Simulation summary

Crystal	Space group	System	experiment	Theory	Result
AlB2As3	P-6m2, no. 187	at a pressure of 0.5 GPa	-	revPBE+D3(BJ)	density of states within about 0.4 eV of the Fermi level 0.260 states/eV per atom
PdNi3Si4	Pm, no. 6	+1% [001] uniaxial strain	-	DFT (PBE)	density of states within about 0.2 eV of the Fermi level 0.300 states/eV per atom
δ-GaSe	-	+1% [11-20] uniaxial strain	unstrained GaSe (phase not stated): electron mass = 1.6 m_e (along c)	r2SCAN+D3(BJ)	electron effective mass 0.14 m_e
NaVO2	C2/m	-	a = 5.222, b = 2.975, c = 5.649 Å (powder, 20 K, diffraction, on the paper's own axes)	DFT (PBEsol)	lattice constant a 5.075 Å; lattice constant b 2.906 Å; lattice constant c 5.700 Å; density 4.393 g/cm³; mean distance to the nearest neighbour 2.087 Å; β of the conventional cell 107.7 °